Computed values

rutile molybdenum dioxide (#136), -2% uniaxial strain along [110] | PBE | unit-cell edge length a 4.618 Å | length of lattice vector c 3.223 Å | mass per unit volume 6.181 g/cm^3 | average nearest-neighbor distance 1.997 Å | min. Mo–1NN distance 1.980 Å | largest Mo–ligand distance in the first coordination shell 2.059 Å [experiment: unstrained MoO2 (P21/c): density 6.47 g/cm³ (given as specific gravity); unstrained MoO2 (P42/mnm): a = 4.847, c = 2.814 Å (diffraction)]
Na2MgSe2 (#72) | PBEsol | electron effective mass 0.21 m_e
Al8Te4Se3S (#156) | PBE+D3(BJ) | electron effective mass 0.55 m_e
MgCo5O6 (#8) | rigid-ion Morse (force field) | Hill-averaged shear modulus G_H 33.05 GPa | E_Hill 90.64 GPa | ν_VRH 0.371 | polycrystalline longitudinal sound velocity 5.804 km/s | v_t (polycrystal) 2.627 km/s | elastic Debye temperature θ_D 385.3 K
MgAg2 (Immm), -0.75% uniaxial strain along [001] | PET-MAD-S 1.6 (machine-learned potential) (remark: without LO-TO splitting) | highest optical phonon frequency at Γ 216 1/cm
Li2Pt4BiAsO8 (#99) | PBE | hole effective mass (harmonic mean over directions) 0.573 m_e
Pd2Pt2GeSi (#187) | LDA | E_f -0.4 eV per atom
RuCo2Si6 (#164) | LDA | density of states within about 0.2 eV of the Fermi energy 0.372 states/eV per atom